Computed values

formula  space group  case  experiment  method  remark  result
hexagonal Na3Sb  P6_3/mmc  -1.2% biaxial strain parallel to (11-20)  -  SevenNet-l3i5 (machine-learned potential)  -  energy relative to the unstrained cell 1.020 meV/atom; mean in-plane stress, positive in tension -0.468 GPa
ordered AlP0.5As0.5  P-4m2  -  -  DFT (PBEsol)  -  bulk modulus 79 GPa
AsSbSeTe2  -  2D form  -  DFT (PBE)  -  energy of formation -0.11 eV per atom
2H-CuGaO2  -  -1.5% biaxial strain parallel to (0001)  -  DFT (PBE)  -  mean electron mass 0.44 electron masses
ZnSiN2  R-3m  -  -  optB88-vdW  -  energy of formation -0.64 eV per atom
Al3P2As  P3m1  +0.75% uniaxial deformation along [1-100]  -  PBE+D4  -  calculated smallest direct gap 1.716 eV
ordered Zr0.5Ti0.5N  P4/mmm  uniaxially strained by +3% along [001], zero transverse strain  -  DFT (PBE)  -  density of states within about 0.2 eV of the Fermi level 0.454 states/eV per atom; mean Fermi velocity 6.797 10⁵ m/s; energy relative to the unstrained cell 14.32 meV/atom; uniaxial stress, positive in tension 13.45 GPa
Fe2Co  Fmmm  -  -  DFT-LDA  -  calculated band gap 0.00 eV
Mg4Sb2O9  P-3c1  -  -  PET-MAD-S 1.6 (machine-learned potential)  -  volume 10.8 Å³ per atom
Cd3Zn3S5Se  Cm  (001)-plane biaxial strain: +1%, cell clamped out of plane  -  PBE0@PBE  -  calculated band gap 3.01 eV
PdSi  P2_13  -  PdSi (Pnma): formation enthalpy -57.7 kJ/mol (298 K)  AM05  doubtful: it includes the strain energy of another functional's geometry  energy of formation -0.48 eV per atom
wurtzite GaAs  P63mc  -2.4% uniaxial strain along [1-100]  GaAs (P63mc): highest zone-centre phonon 267 cm⁻¹ (nanostructure, Raman scattering at room temperature)  SevenNet-0 (machine-learned potential)  without LO-TO splitting  top optical phonon 223 cm⁻¹
Gd2SnS5  Pbam  -  a = 7.733, b = 11.29, c = 3.822 Å (293 K, diffraction, on the paper's own axes)  PBE+U  -  lattice constant a 7.816 Å; lattice constant b 11.44 Å; lattice constant c 3.855 Å
Mo2SSe2Te  P3m1  -2.25% uniaxial strain along [0001]  -  B3LYP  -  calculated smallest direct gap 1.605 eV
RbVMnO6  Imma  -  -  SevenNet-0 (machine-learned potential)  without LO-TO splitting  top optical phonon 704 cm⁻¹
ordered Zr0.5Ti0.5S2  Pmmn  -  -  DFT (PBE)  -  calculated smallest direct gap 0.727 eV
α-SnO  P4/nmm  -  -  rev-vdW-DF2  without LO-TO splitting  top optical phonon 444 cm⁻¹
InNbS4  Cmmm  at a pressure of 6 GPa  -  DFT (PBEsol)  -  volume 20.7 Å³ per atom
Al2TaNbO8  Cm  +2% uniaxial strain along [100]  -  DFT (PBEsol)  -  volume 12.0 Å³ per atom
L10 NiFe  P4/mmm  at 5 GPa  Fe0.5Ni0.5 (alloy, Fm-3m) at ambient pressure: saturation moment per atom 1.56 μB (single crystal, 300 K, disordered, volume magnetization)  DFT (PBE)  -  net moment 1.60 μB per atom
ordered In0.4Ga0.6P  R3m  -  -  DFT-LDA  -  volume 21.8 Å³ per atom
MgZn2S3  Cc  -  -  DFT (PBE)  doubtful: it includes the strain energy of another functional's geometry  energy relative to the Imm2 order -0.324 meV/atom
SnSi4C5  I-4m2  -  -  r2SCAN meta-GGA  -  lowest optical phonon at the zone centre (negative if imaginary) 145.2 cm⁻¹; mean electronic relative permittivity 7.048; long-wavelength refractive index (mean over directions) 2.655
Y4Sb2Te3  P-43m  at a pressure of 8 GPa  -  r2SCAN meta-GGA  -  volume 33.9 Å³ per atom